Simulation summary

Within DFT (r2SCAN), the tetragonal perovskite strontium stannate(110) surface is found to have a surface energy of 1.31 J/m². the perovskite CaNbO3(111) surface was studied in DFT (r2SCAN), where its surface energy equals 1.50 J/m². Within DFT (r2SCAN), HfVP (Pnma) is found to have an energy of formation of -1.17 eV per atom. trigonal Pr4Ge2Cl3 (P-3m1) was studied in linear response in r2SCAN, where its electron-phonon coupling λ equals 0.36. cubic ScNi2Ge (Fm-3m) (spin-orbit: if heavy) was studied in DFT (r2SCAN), where its resistivity at 300 K of a square wire 8 nm wide in r2SCAN, with any correction for spin-orbit coupling equals 109.2 μΩ cm. Within hybrid DFT (HSE06), Ga2SbP (I-42d) is found to have a theoretical least direct gap of 1.71 eV. the tetragonal CuGaSnSe4(001) surface (I-4) was studied in DFT (r2SCAN), where its surface energy equals 0.48 J/m². Mn3Fe13 (Amm2) was studied in DFT (r2SCAN), where its net moment equals 2.29 μB per atom. Within r2SCAN+rVV10, the (110) surface of Sc4IrIn3 (P4/mmm) is found to have a surface energy of 1.36 J/m². Within r2SCAN+rVV10, ZnCN2 (R-3m) is found to have a bulk modulus of 129 GPa. trigonal chromium(III) telluride (P-31c) was studied in r2SCAN+DMFT at 600 K with a fixed double counting (remark: sensitive to the assumed scattering), where its paramagnet's power factor at 600 K by DMFT equals 0.4 μW/(cm K²). Within a fit to the RPA's screening (on r2SCAN's bands), cubic ordered In0.75Al0.25Sb (P-43m) is found to have an inverse range of the screening of 1.11 Å⁻¹. When Sr2NiMoO6 (I4/m) is measured, the band gap is 2.1 eV (nanostructure, optical absorption). tetragonal strontium nickel molybdate (I4/m) was studied in DFT (r2SCAN), where its theoretical band gap equals 2.04 eV. Within DFT (r2SCAN), Sr7In3O2 (I4/mmm) is found to have a bulk modulus of 34 GPa. the monoclinic AgMnInTe3(112) surface (Cm) was studied in DFT (r2SCAN), where its surface energy equals 0.32 J/m². When Nb3Al (A15, Pm-3n) is measured, the density is 7.3 g/cm³. hexagonal triniobium aluminide (P63/mmc) was studied in DFT (r2SCAN), where its density equals 7.21 g/cm³, its energy above competing phases equals 170 meV/atom, its cohesive energy equals 5.81 eV/atom and its states at Fermi level equals 1.29 per eV per atom.